| Compound | Symmetry | System | Functional | Result | lab value |
|---|---|---|---|---|---|
| ordered AlP$_{0.25}$As$_{0.75}$ | I-42m | - | GFN1-xTB (tight binding) | min. optical phonon freq. at Γ (imag. as negative) 67.48 cm-1 | - |
| CaF2-type platinum dialuminide | - | - | PBE | mean atomic volume 17.6 Å³ per atom | volume = 17.20 Å³/atom (diffraction) |
| Fe$_5$Co$_4$Mn | P4/mmm | - | LDA | DOS within ~0.2 eV of E$_F$ 1.118 states/eV per atom; spin polarisation of the electronic states near the Fermi level -34.82 %; largest atomic spin magnetic moment 2.571 μ_B | - |
| cubic strontium titanium oxide | - | P = 6 GPa | PBEsol | cell parameter a 3.857 Å; calculated density 5.311 g/cc; avg. NN distance r$_{NN}$ 2.088 Å; shortest Ti–neighbor distance in the first coordination shell 1.928 Å; longest center-to-vertex distance in the Ti coordination polyhedron 1.928 Å; (V − V$_0$)/V$_0$ -2.985 % | SrTiO3 (Pm-3m) at ambient pressure: density = 5.13 g/cm³ (specific gravity); SrTiO3 (cubic perovskite, Pm-3m) at ambient pressure: a = 3.905 Å (single crystal, XRD) |